| Formula | Space group | System | Method | Remark | Result | measured |
|---|---|---|---|---|---|---|
| Co2DyIn7 | I4/mmm | - | PBE | - | atomic volume 21.9 Å³/atom | - |
| La2GaAlO6 | C2/m | +1% biaxial strain in the (001) plane, other dimensions held | LDA | - | calculated E_g^dir 3.993 eV | - |
| TiSi2O6 | C222 | +3% shear strain between [001] and [100] | HSE06 | - | calculated electronic band gap 5.85 eV | - |
| As2PbSi | R3m | - | rVV10 | - | calculated electronic band gap 0.00 eV | - |
| GeN8Si5 | Pm | strained +6.75% in shear between [010] and [001] | LDA | - | average electron effective mass 0.51 m0 | - |
| N6Nb3Ti2Zr | P3m1 | - | LAK | - | electronic density of states near the Fermi level (within about 0.4 eV) 0.396 states/eV per atom | - |
| Te | Pm-3m | - | LDA | doubtful: it includes the strain energy of another functional's geometry | energy relative to the P3221 phase 16.08 meV atom⁻¹ | - |
| HfO6Sr2Ti | Pmm2 | - | r2SCAN | doubtful | harmonic mean of the directional hole effective masses 1.337 m0 | - |
| B11 ZrAg | P4/nmm | - | LDA | - | atomic volume 18.9 Å³/atom | volume 19.85 Å³/atom (diffraction) |
| O3ScTi | R-3c | - | PBEsol | - | softest optical mode frequency at q = 0 (negative if unstable) -243.3 cm⁻¹ | - |
| ScGa4Al3N8 | Pm | -3% uniaxial strain along [100], other dimensions held | mBJ | - | harmonic mean of the directional hole effective masses 0.842 m0 | - |
| antiperovskite CGaMn3 | - | ↑↓↑↓ spin stacking of (111) planes | PW91 | - | atomic volume 11.5 Å³/atom | CGaMn3 (Pm-3m): volume 11.83 Å³/atom (diffraction) |
| Cr7W6 | R-3m | +0.75% biaxial strain parallel to (0001) | PBE | - | ε_⊥ (normal to the (0001) plane) -0.582 % | - |
| FeNi2Pt | Pmma | - | RPBE | - | electronic density of states near the Fermi level (within about 0.2 eV) 0.725 states/eV per atom; spin polarisation in the vicinity of the Fermi level -55.45 %; largest on-site spin moment 2.986 Bohr magnetons | - |
| MoN4TiZr2 | I-4m2 | +2% biaxial strain parallel to (001) | AM05 | - | electronic density of states near the Fermi level (within about 0.2 eV) 0.585 states/eV per atom | - |
| tetragonal perovskite CaMnO3 | - | - | vdW-DF-cx | doubtful: it includes the strain energy of another functional's geometry | E_f -2.59 eV per atom | CaMnO3 (Pnma): formation enthalpy -1238 kJ/mol (powder) |